Task: estimate the DFT-HSE06 result for CaMgTi$_4$O$_8$ (Amm2).
Answer: formation energy -3.0 eV/atom

Task: estimate the PET-OMat-S (machine-learned potential) result for Ca$_3$EuSn$_8$ (P$\bar{3}$m1).
Answer: formation energy -0.4 eV/atom

Task: estimate the DFT-PBEsol result for VRu$_2$Zn (P4/mmm) (at 16 GPa).
Answer: density of states within about 0.2 eV of the Fermi level 0.630 states/eV per atom and mean Fermi velocity 3.695 10⁵ m/s

Q: What does DFT-r2SCAN give for Cu$_4$SnSiS$_6$ (Cm) (-1.2% biaxial strain in the (001) plane) (remark: without LO-TO splitting)?
A: The highest zone-center phonon is 533 cm-1.

Q: What does PET-OMat-S (machine-learned potential) give for Rh$_2$PdZn$_3$ (P4/mmm) (+0.5% biaxial strain in the (100) plane)?
A: The energy relative to the unstrained cell is 0.398 meV/atom and the mean in-plane stress, positive in tension is 0.937 GPa.

Task: estimate the B3PW91 result for LaAu$_2$InO$_4$ (P$\bar{3}$m1).
Answer: calculated band gap 1.8 eV

Q: What does DFT-HSE06 give for L12 CrPt3 (Pm-3m) (-0.75% biaxial strain in the (001) plane)?
A: The magnetic moment is 0.7 μB/atom.
In experiments on unstrained CrPt3 (Cu3Au type, Pm-3m), the saturation moment per atom is 0.545 μB (0 K, ordered state).

Q: What does DFT-r2SCAN give for Ruddlesden–Popper Sr3Ti2O7 (I4/mmm) (-0.8% biaxial strain in the (001) plane)?
A: The lowest optical phonon at the zone centre (negative if imaginary) is 92.81 cm⁻¹, the mean electronic relative permittivity is 4.918, the long-wavelength refractive index (mean over directions) is 2.218 and the birefringence (extraordinary less ordinary index) is -0.056.
Measurements on unstrained Sr3Ti2O7 (I4/mmm) find an electronic permittivity of 4.7 (powder, infrared reflectivity fit).